Computed values

| crystal | space group | case | theory | result | experimental value |
|---|---|---|---|---|---|
| tetragonal Ga₂CdPdSr | P4/nmm | - | PBEsol | average volume per atom 21 Å³/atom | - |
| antiperovskite InSm₃N | - | - | PBEsol | electronic DOS in a window of about ±0.4 eV centered on the Fermi energy 3.840 states/eV per atom; spin polarisation in the vicinity of the Fermi level 81.71 %; largest local spin magnetic moment μ_spin 5.536 Bohr magnetons | - |
| orthorhombic Ir₂RuWO₈ | Cmmm | neutral W-on-Ir antisite defect (W_Ir), 24-atom cell | PBE | average outward displacement of the defect's nearest neighbors -0.045 Å; maximum host-atom displacement Δr_max 0.116 Å | - |
| Ba2ZrTiO6 | P4mm | - | HSE06 | calculated VBM–CBM gap 3.8 eV | Ba2ZrTiO6 (alloy, Pm-3m): band gap = 3.3 eV (diffuse reflectance) |